Calculated properties

Task: estimate the PBEsol result for GeSi$_{5}$N$_{8}$ in R$\bar{3}$m ((0001) in-plane biaxial strain of -1.5%).
Answer: volume 8 Å³ per atom

Measurements on Se (P3121) find a volume of 27.10 Å³/atom (diffraction).
Q: What does SevenNet-l3i5 (machine-learned potential) give for gray selenium (remark: doubtful: it relaxed to a cell whose proportions differ from the given one's by over 8%)?
A: The volume is 35 Å³ per atom.

Task: estimate the rev-vdW-DF2 result for Sn$_{2}$SSe in Pmn2$_{1}$ ([001] axis strained uniaxially by -1%).
Answer: volume 26 Å³ per atom

Task: estimate the SevenNet-l3i5 (machine-learned potential) result for Ga$_{4}$PAsSb$_{2}$ in P1 (P1 atomic arrangement with 54% mixed pairs).
Answer: volume 26 Å³ per atom